{"formula": "Hf2 Ni1 Sn3", "sg": "#166", "case": "in the Hf2NiAl3 lattice", "xc": "LAK", "calculated band gap [eV]": 0.00}
{"formula": "Lu2Si2O7", "sg": "P21/c", "xc": "r²SCAN+D3(BJ)", "remark": "doubtful: it includes the strain energy of another functional's geometry", "formation energy [eV per atom]": -3.52}
{"formula": "Gd1 O2 Sc1", "sg": "#166", "case": "at a pressure of 12 GPa", "xc": "MGGAC", "magnetic moment [μB per atom]": 1.75}
{"formula": "Sc4As3S", "sg": "Cmmm", "xc": "PET-MAD-S 1.6 (machine-learned potential)", "formation energy [eV per atom]": -1.75}
{"formula": "Br1 I1 Sb2 Zn4", "sg": "#82", "case": "in the Zn4As2IBr lattice", "xc": "GGA-PBEsol", "calculated smallest direct gap [eV]": 1.191}
{"formula": "O6 Sn2 Zr1", "sg": "#162", "xc": "HSE", "elastic Debye temperature [K]": 580.0}
{"formula": "Zn3MoN4", "sg": "Pmn21", "case": "-1% biaxial strain in the (001) plane", "xc": "r²SCAN", "volume [Å³ per atom]": 11.9, "measured": "unstrained Zn3MoN4 (Pmn21): volume 12.33 Å³/atom (295 K, diffraction)"}
{"formula": "Mg1 O3 Zn2", "sg": "#156", "case": "+1.5% (0001) biaxial strain", "xc": "PBEsol on HSE06 bands with spin–orbit coupling", "electron mobility at 300 K (mean over directions) [cm²/(V s)]": 270.8, "electron mobility at 300 K (in the strained plane, on average) [cm²/(V s)]": 277.1, "electron mobility at 300 K (normal to the strained plane) [cm²/(V s)]": 258.1}
{"formula": "N1 Ni1 Si1 Sr1", "sg": "#129", "case": "in the SrNiGeN lattice", "xc": "r²SCAN", "mean distance to the nearest neighbour [Å]": 2.109, "mean distance from the Si site to its first shell of neighbours [Å]": 1.705}
{"formula": "Cd1 Na1 P1 Te4", "sg": "#82", "xc": "DSH", "calculated smallest direct gap [eV]": 2.261}
{"formula": "Zr8Pt2AgAu", "sg": "I4/mmm", "xc": "EAM (force field)", "remark": "without LO-TO splitting", "highest zone-center phonon [cm⁻¹]": 182}
{"formula": "Ba2 Ga4 In1 Mg1 Zn2", "sg": "#21", "xc": "HSE", "remark": "without LO-TO splitting", "highest zone-center phonon [cm⁻¹]": 234}
{"formula": "Cr1 Rb1 S2", "sg": "#160", "case": "-2% (10-10) biaxial strain", "xc": "MS-PBEl", "magnetic moment [μB per atom]": 0.75}
{"formula": "Mg1 P2 Rb4", "sg": "#166", "xc": "PET-MAD-S 1.6 (machine-learned potential)", "volume [Å³ per atom]": 41.3}
{"formula": "CdSiP2", "sg": "I-42d", "case": "+2% biaxial strain in the (100) plane", "xc": "GGA-PBEsol", "energy relative to the unstrained cell [meV/atom]": 5.897, "mean in-plane stress, positive in tension [GPa]": 2.221}
{"formula": "C2 Ge3 Sn1", "sg": "#156", "case": "-0.8% (0001) biaxial strain", "xc": "r²SCAN+D3(BJ)", "density of states within about 0.2 eV of the Fermi level [states/eV per atom]": 0.123}
{"formula": "stannite Cu2CdGeSe4", "sg": "I-42m", "case": "+1.6% uniaxial strain along [100], other dimensions held", "xc": "HSE12s", "calculated smallest direct gap [eV]": 1.115, "energy relative to the unstrained cell [meV/atom]": 1.519, "uniaxial stress, positive in tension [GPa]": 1.290, "measured": "unstrained Cu2CdGeSe4 (α, stannite type, I-42m): band gap 1.2 eV"}
{"formula": "Al1 Fe4 Ga1 Zr4", "sg": "#12", "xc": "GGA-PBEsol", "volume [Å³ per atom]": 15.6}
{"formula": "Co1 Pt1 Se4", "sg": "#10", "case": "-1.5% [010] uniaxial strain", "xc": "r²SCAN+rVV10", "volume [Å³ per atom]": 19.0}
{"formula": "TlHCl2", "sg": "R-3m", "xc": "mBJ", "calculated band gap [eV]": 5.66}
{"formula": "Ba3 Lu4 O9", "sg": "#146", "xc": "mBEEF", "remark": "doubtful: it includes the strain energy of another functional's geometry", "formation energy [eV per atom]": -3.48}
{"formula": "N4 Si1 Sn1 Zn2", "sg": "#82", "case": "+1% (001) biaxial strain", "xc": "r²SCAN", "volume [Å³ per atom]": 11.9}
{"formula": "Hf1 Mg1 O3", "sg": "#63", "xc": "mBEEF", "electron effective mass [electron masses]": 0.82}
{"formula": "In2 Se4 Zn1", "sg": "#111", "case": "under biaxial strain of +2% in the (001) plane, other dimensions fixed", "xc": "evGW0@PBEsol", "calculated band gap [eV]": 1.66, "measured": "unstrained In2 Se4 Zn1 (I-4): band gap 1.82 eV"}
{"formula": "MgPb2SSe2", "sg": "P-3m1", "xc": "MACE-MPA-0 (machine-learned potential)", "formation energy [eV per atom]": -0.76}
{"formula": "Ca1 F4 Sr1", "sg": "#141", "xc": "GGA-PBEsol", "remark": "without LO-TO splitting", "highest zone-center phonon [cm⁻¹]": 370}
{"formula": "La2 P2 Pd1 Pt1", "sg": "#187", "xc": "optB86b-vdW", "density of states within about 0.2 eV of the Fermi level [states/eV per atom]": 0.318}
{"formula": "As1 Pt2 Te1", "sg": "#187", "xc": "HSE", "volume [Å³ per atom]": 19.7}
{"formula": "ZrTa2C", "sg": "Cmmm", "case": "-1% biaxial strain in the (001) plane", "xc": "PET-OMat-S (machine-learned potential)", "lowest optical phonon at the zone centre (negative if imaginary) [cm⁻¹]": 124.7}
{"formula": "Ge3 Se3 Sn1 Te1", "sg": "#6", "xc": "HSEsol", "calculated band gap [eV]": 0.89}
{"formula": "Cr1 Mn2 Sn1", "sg": "#216", "xc": "HSE", "density of states within about 0.2 eV of the Fermi level [states/eV per atom]": 0.465, "spin polarisation near the Fermi level [%]": -49.77, "elastic constant C11 [GPa]": 49.71, "elastic constant C12 [GPa]": 57.89, "elastic constant C44 [GPa]": 58.00, "largest spin moment on one atom [μB]": 4.546}
{"formula": "Ag1 Ca3 Sn2", "sg": "#123", "xc": "r²SCAN+SOC", "formation energy [eV per atom]": -0.56}